- YB12 (Fm-3m): r2SCAN electronic DOS in a window of about ±0.4 eV centered on the Fermi energy 0.073 states/eV per atom, VRH shear modulus G 215.3 GPa, Young's modulus (Voigt–Reuss–Hill average) 488.8 GPa, second-order elastic constant C11 446.4 GPa, second-order elastic constant C12 111.7 GPa, second-order elastic constant C44 254.9 GPa
- CuAlO2 (R3m): rigid-ion Morse (force field) bulk modulus 205 GPa; vs measured: CuAlO2 (R-3m): bulk modulus = 200 GPa (high-pressure X-ray diffraction)